Simulation summary

## orthorhombic Mg3ZnO4 [Pmmm]
MACE-MPA-0 (machine-learned potential) results
volume: 9.8 Å³/atom

## B2 PdMn [Pm-3m], Zn substituting for Mn, 1 in 16
GGA-PBE results
substitution energy: -0.70 eV

## PdMg3 [Pm-3m], (111) surface, 9.6 Å film
SevenNet-0 (machine-learned potential) results
surface energy: 0.67 J/m2

## monoclinic MgZn3Ge4O12 [C2]
rigid-ion Morse (force field) results
transverse speed of sound in a polycrystal: 2.478 km/s
elastic Debye temperature: 348.4 K

## monoclinic GeSiCSn [Pm], neutral Si vacancy (next to 4 Ge), 24-atom host supercell
vdW-DF-cx results
density of states within about 0.4 eV of the Fermi level: 0.146 states/eV per atom

## tetragonal CeCu2SiGe [I4mm], (100) surface, thickness t = 4.1 Å
GGA-PBEsol results
density of states within about 0.2 eV of the Fermi level: 1.880 states/eV per atom
spin polarisation near the Fermi level: 78.57 %
largest spin moment on one atom: 0.768 μB

## monoclinic In2Al3Ga3As8 [C2]
r²SCAN results
electron effective mass: 0.09 m_e

## orthorhombic In6Al2SbAs7 [Amm2]
MACE-MPA-0 (machine-learned potential) results
bulk modulus: 54 GPa

## BC8 C
CHGNet 0.3.0 (machine-learned potential) results
volume: 5.6 Å³/atom
lab value: C (Fd-3m): volume = 5.67 Å³/atom (293 K, diffraction)

## AlCl3 [C2/m]
PBE+D3(BJ) results
calculated smallest direct gap: 5.207 eV

## CsNaPdI2Br4 [I-4m2]
TPSS results
remark: doubtful
hole mass (harmonic mean over directions): 1.078 m_e

## orthorhombic Cu2GeSe3, (010) surface, thickness t = 11.9 Å
r²SCAN results
remark: doubtful
work function: 4.86 eV

## monoclinic Ge3Si3N8 [Pm]
mBJ results
calculated widest gap near the Fermi level: 4.767 eV
calculated gap between filled and empty levels: 4.767 eV

## cubic Cs2GeF6 [Fm-3m], (110) surface, thickness t = 13.0 Å
GGA-PBE results
surface energy: 0.13 J/m2

## cubic ZnTe, (110) surface, thickness t = 10.9 Å
HSE06@PBE results
calculated smallest direct gap: 2.398 eV
lab value: bulk ZnTe (F-43m): band gap = 2.39 eV (2 K)

## rhombohedral AuCrS2 [R-3m], neutral Cr vacancy, 32-atom host supercell
GGA-PBEsol results
remark: doubtful: the moment doesn't fit the electron count, so bands are partly filled on this k-mesh
net spin moment of the cell: 4.947 μB
largest spin moment on one atom: 2.773 μB

## PtCoO2 delafossite, (11-20) surface, thickness t = 5.7 Å
GGA-PBE results
work function: 4.93 eV

## orthorhombic TiMoN [Imma]
SevenNet-l3i5 (machine-learned potential) results
volume: 12.1 Å³/atom

## rhombohedral CdZnSe2 [R3m], (11-20) surface, thickness t = 8.4 Å
GGA-PBE results
ionization potential: 5.74 eV

## tetragonal SnGeO4 [P-421m], In on the Sn site, substitution level 1/4
GGA-PBE results
remark: doubtful: it includes the strain energy of another functional's geometry
substitution energy: 2.07 eV

## trigonal Li2FCl [P3m1], (11-20) surface, thickness t = 10.7 Å
r2SCAN0+D4 results
electron affinity: 0.88 eV

## tetragonal HfTaNbC3 [I4mm]
PET-OMat-S (machine-learned potential) results
lowest optical phonon at the zone centre (negative if imaginary): 135.9 cm⁻¹

## monoclinic TaSnS2Se2 [Pm], neutral S on the Se site (next to 2 Sn and 1 Ta), 24-atom cell, μ_i = μ_i(pure element)
PET-MAD-S 1.6 (machine-learned potential) results
remark: doubtful: it includes the strain energy of another functional's geometry
formation energy: -0.31 eV

## rock-salt TaC, neutral native C interstitial, 32-atom host supercell
GGA-PBEsol results
largest shift of a host atom: 0.338 Å